1. Ag3InGa2S6 [C2/m, monoclinic]: PBE0 theoretical band-gap energy 2.61 eV
2. Ba2AuO2Cl [R-3m, rhombohedral], +1% (11-20) biaxial strain: DFT-LDA theoretical band-gap energy 2.25 eV
3. copper(I) tetracyanoborate [P-43m, cubic], (001) biaxial strain, ε_∥ = -2.4%, ε_⊥ = 0: HISS theoretical band-gap energy 5.52 eV
4. SrCuNiZn2 [Cmcm], on the lattice of SrNiAuZn2: HSE theoretical band-gap energy 0.00 eV
5. BeAg2GeO4 [I-4]: DD-r2SCANH theoretical band-gap energy 3.09 eV
6. SnGe3Si6 [R3m, rhombohedral], (0001) biaxial strain, ε_∥ = +2.4%, ε_⊥ = 0: r2SCAN0 theoretical band-gap energy 1.44 eV
7. aluminum monoxycarbide [P-4m2, tetragonal], +1.5% (001) biaxial strain: HSE theoretical band-gap energy 2.17 eV
8. In2GaAlP3Sb [Cm], -1% biaxial strain in the (001) plane: GGA-PBEsol theoretical band-gap energy 0.21 eV
9. SiGeCl4 [Pmn21, orthorhombic], +2% (100) biaxial strain: HISS theoretical band-gap energy 3.25 eV
10. CdGa2O4 [P-42m], -1.2% biaxial strain in the (001) plane: HSE theoretical band-gap energy 3.16 eV; vs lab value: unstrained CdGa2O4 (Fd-3m): band gap = 3.5 eV (powder, diffuse reflectance)
11. MgPtSi [P4/nmm, tetragonal]: AM05 theoretical band-gap energy 0.00 eV; vs lab value: MgPtSi (phase not stated): band gap = 0 eV (a metal, no gap)
12. SrCaZnAs2 [Cmc21, orthorhombic]: PBEsol+D3(BJ) theoretical band-gap energy 0.67 eV